DFT results

Crystal & Symmetry & System & Theory & V/N [Å3/atom] & observed \\
\hline
L11 PtCu & - & - & SevenNet-0 (machine-learned potential) & 14.0 & - \\
RuCo$_{2}$NiSi$_{8}$ & No. 160 & -2% biaxial strain in the (10-10) plane & PET-OMat-S (machine-learned potential) & 13.3 & - \\
Sr$_{2}$Y$_{2}$CP$_{2}$ & No. 187 & +3% uniaxial strain along [1-100] & PBE & 27.4 & - \\
MgScGaC$_{2}$ & No. 115 & - & PBE & 15.1 & - \\
TlCu6VO8 & Imm2 & - & PBE+U & 12.8 & - \\
TaW$_{2}$ & No. 69 & - & EAM (force field) & 16.4 & - \\
luzonite AlGa$_{3}$As$_{4}$ & No. 215 & - & PBEsol & 23.0 & - \\
hexagonal chromium disilicide & - & - & r2SCAN & 11.6 & volume = 12.02 Å³/atom (diffraction) \\